| formula | symmetry | expt. | functional | result |
|---|---|---|---|---|
| SrAs₂P | #12 | - | HSE06 | calculated smallest direct band-gap energy Eg,dir 0.14 eV; calculated band gap including spin-orbit coupling 0.14 eV |
| Ca₄OSe₃ | #31 | - | HSE06 | calculated smallest direct band-gap energy Eg,dir 3.30 eV; calculated band gap including spin-orbit coupling 3.25 eV |
| cubic InP | #216 | band gap 1.35 eV (sphalerite, at Γ), band gap 1.35 eV (300 K) | HSE06 | calculated smallest direct band-gap energy Eg,dir 1.42 eV; calculated band gap including spin-orbit coupling 1.39 eV |
| CaZnOS | P63mc | band gap 4.27 eV (powder, diffuse reflectance) | HSE06 | calculated smallest direct band-gap energy Eg,dir 4.04 eV |
| orthorhombic LaScO₃ | - | band gap 6.0 eV (onset of optical conductivity) | r2SCAN | calculated smallest direct band-gap energy Eg,dir 4.50 eV |
| Sr3TeO6 | P21/c | - | HSE06 | calculated smallest direct band-gap energy Eg,dir 5.33 eV; calculated band gap including spin-orbit coupling 5.15 eV |
| zinc-blende GeSi | #216 | - | HSE06 | calculated smallest direct band-gap energy Eg,dir 2.62 eV |
| SrS₃ | #51 | - | HSE06 | calculated smallest direct band-gap energy Eg,dir 1.24 eV; calculated band gap including spin-orbit coupling 1.24 eV |